DFT results

1. dolomite-type SrSn(BO$_3$)$_2$: hybrid DFT (HSE06) calculated least direct gap 6.36 eV
2. BaNb2V2O11 (R-3m): hybrid DFT (HSE06) calculated least direct gap 3.58 eV
3. 2H-MoTe2 (P63/mmc): r²SCAN+D4 calculated least direct gap 1.08 eV; vs experiment: smallest direct gap 1.06 eV (spectroscopic ellipsometry)
4. SrIn$_2$Te$_2$Se$_2$ (F222, #22): hybrid DFT (HSE06) calculated least direct gap 2.51 eV